{"formula": "rhombohedral In2Al3P2As3", "sg": "R3m, #160", "case": "neutral P_As (site 2 of 3), relative to the pure elements, supercell of 30 atoms", "xc": "PET-MAD-S 1.6+D3(BJ) (machine-learned potential)", "formation energy [eV]": -0.09}
{"formula": "hexagonal NiAg", "sg": "P-6m2, #187", "case": "(11-20) face, film thickness 8.1 Å", "xc": "GGA-PBEsol", "γ_surf [J m-2]": 1.33}
{"formula": "mohite (dicopper tin trisulfide)", "case": "(010) face, film thickness 11.4 Å", "xc": "GGA-PBEsol", "mean nearest-neighbor separation [angstrom]": 2.283, "film thickness (nucleus to nucleus) [angstrom]": 9.886, "minimum interatomic distance [angstrom]": 2.200}
{"formula": "monoclinic ordered Si0.5Ge0.5O2", "sg": "P2_1, #4", "case": "(100) face, film thickness 4.4 Å", "xc": "GGA-PBEsol", "calculated energy band gap [eV]": 4.05}
{"formula": "rutile ZnF2", "sg": "P42/mnm", "case": "under +1.6% of biaxial strain in the (001) plane", "xc": "PW91", "calculated max. energy gap near EF [eV]": 3.861, "calculated energy gap between occupied and unoccupied states [eV]": 3.861, "measured": "unstrained ZnF2 (P42/mnm): band gap 7.0 eV"}
{"formula": "orthorhombic WCr2Si6", "sg": "C222, #21", "xc": "GGA-PBEsol", "lattice constant a [angstrom]": 4.480, "lattice constant b [angstrom]": 7.711, "c-axis lattice parameter [angstrom]": 6.415, "ρ [g/cm³]": 6.839, "mean nearest-neighbor separation [angstrom]": 2.467, "minimum interatomic distance [angstrom]": 2.438}
{"formula": "TiMoC", "sg": "P3m1", "case": "(11-20) surface, 6.0 Å film", "xc": "PET-OMAD-S (machine-learned potential)", "γ_surf [J m-2]": 3.33}
{"formula": "pseudobrookite magnesium dititanate", "case": "(001) face, film thickness 5.1 Å", "xc": "DFT-LDA", "E_vac − E_VBM [eV]": 6.31}
{"formula": "PbZnO2", "sg": "P4mm", "case": "sheet, 1 layer", "xc": "DFT-LDA", "hole effective mass (harmonic mean over directions) [m₀]": 0.547}
{"formula": "HfZrN2", "sg": "P-6m2", "case": "neutral Zr vacancy, 36-atom cell, from the pure elements", "xc": "PET-OMAD-S (machine-learned potential)", "formation energy [eV]": 4.63}
{"formula": "InAl5Sb6", "sg": "C222", "case": "neutral Al interstitial, 24-atom cell", "xc": "GGA-PBEsol", "calculated energy gap between occupied and unoccupied states [eV]": 0.000}
{"formula": "monoclinic Ga4Al2N4SbP", "sg": "Cm, #8", "xc": "DFT-LDA", "remark": "doubtful: it includes the strain energy of another functional's geometry", "alloy formation enthalpy from the Cm parent compounds Ga2AlN2P and Ga2AlN2Sb [meV/atom]": 39.37}
{"formula": "trigonal ordered HfSe1.5Te0.5", "sg": "P3m1, #156", "case": "P_Se (site 3 of 3), substituted fraction x = 1/12", "xc": "PET-MAD-S 1.6 (machine-learned potential)", "remark": "doubtful: it includes the strain energy of another functional's geometry", "substitution energy [eV]": 1.89}
{"formula": "Sn4S5Se3", "sg": "Cm", "xc": "SevenNet-l3i5 (machine-learned potential)", "V/N [Å³/atom]": 26.0}
{"formula": "rock salt thorium nitride", "sg": "Fm-3m, #225", "case": "(001) face, film thickness 12.8 Å", "xc": "r²SCAN+rVV10", "calculated energy band gap [eV]": 0.00}
{"formula": "trigonal ordered WS1.5Se0.5", "sg": "P3m1, #156", "case": "neutral F_i, simulation box of 24 atoms", "xc": "rev-vdW-DF2", "calculated max. energy gap near EF [eV]": 0.652, "calculated energy gap between occupied and unoccupied states [eV]": 0.000}
{"formula": "In4GaAs5", "sg": "Imm2", "xc": "GGA-PBE", "V/N [Å³/atom]": 28.4}
{"formula": "ZnSnBi2", "sg": "R3m", "case": "(11-20) surface, 9.2 Å film", "xc": "PET-OMat-S (machine-learned potential)", "γ_surf [J m-2]": 0.30}
{"formula": "θ-Al2Cu", "sg": "I4/mcm, #140", "xc": "r²SCAN", "V/N [Å³/atom]": 14.4, "measured": "volume 14.96 Å³/atom (diffraction)"}
{"formula": "RbO", "sg": "Immm", "case": "(100) surface, 10.4 Å film", "xc": "TPSS", "calculated energy band gap [eV]": 1.09}
{"formula": "hexagonal AlCu", "sg": "P-6m2, #187", "case": "(11-20) face, film thickness 5.5 Å", "xc": "r²SCAN", "mean nearest-neighbor separation [angstrom]": 2.469, "film thickness (nucleus to nucleus) [angstrom]": 4.093, "minimum interatomic distance [angstrom]": 2.458}
{"formula": "YScInN3", "case": "slab cut parallel to the (010) plane, thickness t ≈ 7 Å (ordered-cell indices), Ga substitution at the outermost Y sites", "xc": "GGA-PBE", "conduction band minimum below the vacuum level [eV]": 4.24}
{"formula": "GaSe (gallium(II) selenide)", "case": "Te_Se in a sheet, substituted fraction x = 1/18", "xc": "GGA-PBEsol", "calculated max. energy gap near EF [eV]": 2.024, "calculated energy gap between occupied and unoccupied states [eV]": 2.024}
{"formula": "As2Te3", "sg": "C2/m", "case": "sheet, 2 layers", "xc": "PBE+D3(BJ)", "E_vac − E_VBM [eV]": 4.69}
{"formula": "monoclinic MoP2 (molybdenum diphosphide)", "sg": "C2/m, #12", "case": "(100) face, film thickness 7.4 Å", "xc": "GGA-PBE", "γ_surf [J m-2]": 1.47}
{"formula": "TiSSe", "case": "Cl_S in a sheet, substituted fraction x = 1/12", "xc": "GGA-PBEsol", "calculated energy gap between occupied and unoccupied states [eV]": 0.000}
{"formula": "orthorhombic ordered Hf0.5Ti0.5Si", "sg": "Pmn2_1, #31", "case": "Zr_Ti, Zr doping level: 25%", "xc": "GGA-PBEsol", "lattice constant a [angstrom]": 3.709, "lattice constant b [angstrom]": 6.714, "c-axis lattice parameter [angstrom]": 5.137, "mean distance between the dopant and its 7 nearest neighbours [angstrom]": 2.685, "ΔV_atom/V_atom [%]": 2.448}
{"formula": "orthorhombic YSc3InN5", "sg": "Imm2, #44", "case": "neutral v_Sc (site 2 of 3), relative to the pure elements, supercell of 30 atoms", "xc": "SevenNet-l3i5+D3(BJ) (machine-learned potential)", "formation energy [eV]": 8.07}
{"formula": "orthorhombic IrCuGe2", "sg": "Pnnm, #58", "xc": "PET-MAD-S 1.6 (machine-learned potential)", "V/N [Å³/atom]": 15.8}
{"formula": "trigonal MgCdHgZnS4", "sg": "P3, #143", "xc": "GGA-PBEsol", "calculated energy band gap [eV]": 1.05}
{"formula": "rhombohedral PbCdTe2", "sg": "R-3m, #166", "case": "(11-20) face, film thickness 4.4 Å", "xc": "GGA-PBEsol", "E_vac − E_VBM [eV]": 4.85}
{"formula": "YScO3", "sg": "R3c", "xc": "HSE", "calculated energy band gap [eV]": 6.26, "measured": "YScO3 (amorphous): band gap 6.0 eV (film)"}